Benchmark for ThPtSn (F-43m)

Lattice constant a: measured: 6.736 Å | calculated: DFT (r2SCAN) 6.797 Å